{"compound": "cubic PtMnSi", "space_group": "F-43m", "method": "r2SCAN meta-GGA", "V/N [Å3/atom]": 16}
{"compound": "monoclinic copper(II) bromide (CuBr2)", "space_group": "C2/m", "method": "r2SCAN+D3(BJ)", "V/N [Å3/atom]": 25, "observed": "volume 25.58 Å³/atom (293 K, diffraction)"}